{"formula": "2H-copper gallium oxide", "sg": "P63/mmc, No. 194", "xc": "PBEsol", "calculated minimum vertical band gap [eV]": 1.714, "measured": "CuGaO2 (Pna21): band gap = 1.47 eV (powder, diffuse reflectance absorption edge)"}
{"formula": "LaGe2TaO6", "sg": "P4/mmm", "xc": "PBEsol", "electronic DOS in a window of about ±0.2 eV centered on the Fermi energy [states/eV per atom]": 0.283}
{"formula": "NbO6PbRu2", "sg": "P4/mmm, No. 123", "xc": "PBEsol", "remark": "doubtful", "total magnetic moment per atom [μB per atom]": 0.00}
{"formula": "GeNiPd", "sg": "P4/nmm, No. 129", "case": "-1.5% biaxial strain in the (001) plane", "xc": "PBEsol", "lattice constant a [Å]": 3.532, "cell parameter along the c axis [Å]": 6.300, "density ρ [g cm⁻³]": 10.04, "mean NN distance [Å]": 2.389, "min. Pd–1NN distance [Å]": 2.463, "d_max from Pd to its first coordination shell [Å]": 3.040, "measured": "unstrained GeNiPd (PbFCl type, P4/nmm): a = 3.595, c = 6.272 Å (X-ray diffraction), density = 9.74 g/cm³ (X-ray density, X-ray diffraction)"}
{"formula": "Sr", "sg": "Im-3m", "xc": "PET-OMAD-S (machine-learned potential)", "incompressibility [GPa]": 12, "measured": "Sr (fcc, Fm-3m): bulk modulus = 11.61 GPa (298 K, annealed)"}
{"formula": "ordered W0.25Mo0.75Te2", "sg": "Pmm2, No. 25", "case": "+1% uniaxial strain along [001]", "xc": "rev-vdW-DF2", "d_max from Mo to its first coordination shell [Å]": 2.741, "⟨ε⊥⟩ [%]": -0.224}
{"formula": "O4TiW", "sg": "Cmmm, No. 65", "case": "+1.12% shear strain between [100] and [010]", "xc": "PBE", "calculated Eg [eV]": 0.00}
{"formula": "AsBi2ClLu2", "sg": "P3m1, No. 156", "xc": "optB88-vdW", "calculated Eg [eV]": 0.00}
{"formula": "fluorite-type strontium chloride", "xc": "GW (G0W0 from PBE)", "calculated Eg [eV]": 7.55, "measured": "band gap = 7.5 eV (Cl K and L2)"}
{"formula": "Al12As9SbP2", "sg": "Pm", "case": "+2.4% biaxial strain in the (010) plane", "xc": "HSEsol", "remark": "doubtful: it includes the strain energy of another functional's geometry", "energy difference ΔE with respect to the unstrained lattice [meV per atom]": 31.40}
{"formula": "S4SbV", "sg": "P-6m2, No. 187", "xc": "PET-OMat-S (machine-learned potential)", "remark": "doubtful: it includes the strain energy of another functional's geometry", "ΔEf [eV atom⁻¹]": -0.27}
{"formula": "ordered Si0.5Ge0.5", "sg": "P3m1, No. 156", "xc": "r²SCAN0", "calculated minimum vertical band gap [eV]": 2.567}
{"formula": "ordered In0.75Ga0.25Se0.5S0.5", "sg": "P3m1, No. 156", "case": "+3% biaxial strain in the (0001) plane, other dimensions held", "xc": "r²SCAN+D3(BJ)", "directionally averaged hole effective mass (harmonic mean) [mₑ]": 0.397}
{"formula": "Ga4LaPt4Y", "sg": "P4mm, No. 99", "case": "-2% biaxial strain in the (001) plane", "xc": "r2SCAN", "remark": "doubtful", "D(EF) [states/eV per atom]": 0.577}
{"formula": "rock-salt GeS", "sg": "Fm-3m", "case": "at 2 GPa", "xc": "PBEsol+SOC", "remark": "doubtful: the gap is so narrow that the bands may be crossed or inverted", "calculated minimum vertical band gap [eV]": 0.093, "measured": "GeS (Pnma) at ambient pressure: smallest direct gap = 1.59 eV (single crystal, 295 K, photoreflectance)"}
{"formula": "HfPtS4", "sg": "P2/m, No. 10", "case": "+0.8% biaxial strain in the (001) plane", "xc": "GLLB-SC", "remark": "doubtful: the k-points may have missed a band edge, or a crossing of bands", "effective mass of electrons [mₑ]": 0.46}